Computed values

ScTiH4 [P4/mmm], (101) surface; r2SCAN+rVV10; work function: 3.36 eV
rock-salt NTi [Fm3̄m], (100) facet; DFT-r2SCAN; work function: 2.74 eV [measured: NTi (Fm-3m): work function = 3.74 eV (approximate value)]
kagome FeSn [P6/mmm], (202̄1) facet; DFT-r2SCAN; work function: 4.24 eV [measured: FeSn (hexagonal kagome (alternating Fe3Sn and Sn2 layers), P6/mmm): work function = 4.1 eV (film, (0001) face, secondary electron cut-off photoemission)]
HfMoNb₄Ti₂ [R3̄m], (011̄5) facet; DFT-PBEsol; work function: 4.20 eV
Fe₂Ni [I4/mmm], (101) facet; DFT-r2SCAN; work function: 3.98 eV
NbTi₂ [P6/mmm], (112̄0) facet; DFT-r2SCAN; work function: 4.53 eV
D019 Ni₃Zr, (101̄0) facet, spin-paired calculation; DFT-r2SCAN; work function: 3.86 eV
SnTiZn₂ [P4/mmm], (111) facet; DFT-r2SCAN; work function: 4.42 eV
SrLaC4 [Imma], (010) surface; DFT-r2SCAN; work function: 2.22 eV
PaSi₃ [Pm3̄m], (110) facet; DFT-PBEsol; work function: 4.12 eV
BaPt3 [R-3m], (10-17) surface; DFT-r2SCAN; work function: 2.47 eV
Sr3Hg2H4 [I4/mmm], (105) surface; DFT-r2SCAN; work function: 2.74 eV